First-principles data

Ba<sub>2</sub>ZrSnO<sub>6</sub> (Fm-3m) / DFT-PBE / lattice parameter along the a axis 8.406 Å / mass per unit volume 6.492 g/cc / average nearest-neighbor distance ⟨d<sub>NN</sub>⟩ 2.273 Å / d<sub>min</sub>(Ba–first shell) 2.972 Å / longest Ba bond length in the first coordination shell 2.972 Å
brookite (titanium(IV) oxide), +1% equibiaxial strain in (001) / DFT-PBEsol / lattice parameter along the a axis 5.167 Å / cell length b 9.265 Å / unit-cell parameter c 5.391 Å / mass per unit volume 4.111 g/cc / average nearest-neighbor distance ⟨d<sub>NN</sub>⟩ 1.884 Å / d<sub>min</sub>(O–first shell) 1.862 Å [experimental value: TiO2 (Pbca): a = 5.145, b = 9.184, c = 5.447 Å (diffraction, on the paper's own axes); unstrained TiO2 (brookite, Pbca): density 4 g/cm³]
TaNbMoP<sub>3</sub> (Amm2), uniaxially strained by +1% along [100] / DFT (r2SCAN) / lattice parameter along the a axis 6.596 Å / cell length b 3.281 Å / unit-cell parameter c 17.10 Å / mass per unit volume 8.303 g/cc / average nearest-neighbor distance ⟨d<sub>NN</sub>⟩ 2.497 Å / d<sub>min</sub>(Nb–first shell) 2.526 Å
WTiO<sub>4</sub> (Cmmm) / DFT-PBE / lattice parameter along the a axis 6.685 Å / cell length b 6.925 Å / unit-cell parameter c 2.875 Å / mass per unit volume 7.378 g/cc / average nearest-neighbor distance ⟨d<sub>NN</sub>⟩ 1.992 Å / d<sub>min</sub>(Ti–first shell) 1.985 Å
Ti<sub>3</sub>V<sub>2</sub>N<sub>5</sub> (Immm), uniaxially strained by -1.5% along [100] / DFT (r2SCAN) / lattice parameter along the a axis 2.913 Å / cell length b 4.198 Å / unit-cell parameter c 14.90 Å / mass per unit volume 5.748 g/cc / average nearest-neighbor distance ⟨d<sub>NN</sub>⟩ 2.074 Å / d<sub>min</sub>(V–first shell) 2.072 Å
TmFeO<sub>3</sub> (thulium orthoferrite) (Cc) / PBE+U / lattice parameter along the a axis 10.48 Å / cell length b 6.051 Å / unit-cell parameter c 11.76 Å / cell angle beta (conventional cell) 90.10 degrees
MgCd<sub>2</sub>ZnO<sub>4</sub> (Pmmm) / DFT (r2SCAN) / lattice parameter along the a axis 3.212 Å / cell length b 4.529 Å / unit-cell parameter c 6.412 Å / mass per unit volume 6.738 g/cc / average nearest-neighbor distance ⟨d<sub>NN</sub>⟩ 2.259 Å
CoPtCu (P3m1), -0.8% equibiaxial strain in (0001) / DFT-PBEsol / lattice parameter along the a axis 2.618 Å / unit-cell parameter c 6.331 Å / mass per unit volume 14.03 g/cc / average nearest-neighbor distance ⟨d<sub>NN</sub>⟩ 2.533 Å / d<sub>min</sub>(Pt–first shell) 2.614 Å / longest Pt bond length in the first coordination shell 2.682 Å
TiWSi<sub>4</sub> (F222) / DFT-PBEsol / lattice parameter along the a axis 4.654 Å / cell length b 8.193 Å / unit-cell parameter c 8.545 Å / mass per unit volume 7.014 g/cc / average nearest-neighbor distance ⟨d<sub>NN</sub>⟩ 2.508 Å / d<sub>min</sub>(Ti–first shell) 2.542 Å
Ga8Se7S (P3m1), at 1.5 GPa / PBE+D3(BJ) / lattice parameter along the a axis 3.728 Å / unit-cell parameter c 30.79 Å / mass per unit volume 5.120 g/cc / average nearest-neighbor distance ⟨d<sub>NN</sub>⟩ 2.440 Å / d<sub>min</sub>(Ga–first shell) 2.385 Å / longest Ga bond length in the first coordination shell 2.464 Å
ZrSnSe<sub>4</sub>, 2D form / DFT (LDA) / lattice parameter along the a axis 3.680 Å / cell length b 6.636 Å / average nearest-neighbor distance ⟨d<sub>NN</sub>⟩ 2.663 Å / geometric thickness (center to center of the outermost atoms) 3.177 Å
Sc<sub>6</sub>GaC<sub>2</sub>Bi (P4/mmm), uniaxially strained by +3% along [001] / DFT-PBEsol / lattice parameter along the a axis 4.457 Å / unit-cell parameter c 9.194 Å / mass per unit volume 5.205 g/cc / average nearest-neighbor distance ⟨d<sub>NN</sub>⟩ 2.426 Å / d<sub>min</sub>(Sc–first shell) 2.232 Å / longest Sc bond length in the first coordination shell 2.303 Å
ZrTiO<sub>4</sub> (zirconium titanate) (Pc), -2.4% equibiaxial strain in (010) / DFT (LDA) / lattice parameter along the a axis 4.794 Å / cell length b 5.052 Å / unit-cell parameter c 5.165 Å / mass per unit volume 5.426 g/cc / average nearest-neighbor distance ⟨d<sub>NN</sub>⟩ 1.889 Å / d<sub>min</sub>(Zr–first shell) 2.037 Å [experimental value: unstrained ZrTiO4 (orthorhombic, Pbcn): density 5.15 g/cm³ (theoretical density from unit cell)]
SnGeSb<sub>4</sub>Te<sub>8</sub>, 2D form / DFT-PBE / lattice parameter along the a axis 4.308 Å / cell length b 7.470 Å / average nearest-neighbor distance ⟨d<sub>NN</sub>⟩ 2.998 Å / geometric thickness (center to center of the outermost atoms) 11.34 Å
Be2NiZnAl2 (Pm), at 4 GPa / DFT-PBE / lattice parameter along the a axis 5.507 Å / cell length b 4.805 Å / unit-cell parameter c 6.333 Å / mass per unit volume 4.254 g/cc / average nearest-neighbor distance ⟨d<sub>NN</sub>⟩ 2.258 Å / d<sub>min</sub>(Ni–first shell) 2.243 Å
SnSi<sub>3</sub>C<sub>2</sub>Ge<sub>2</sub> (Pm) / DFT-PBE / lattice parameter along the a axis 5.318 Å / cell length b 3.061 Å / unit-cell parameter c 8.154 Å / mass per unit volume 4.754 g/cc / average nearest-neighbor distance ⟨d<sub>NN</sub>⟩ 2.088 Å / cell angle beta (conventional cell) 101.6 degrees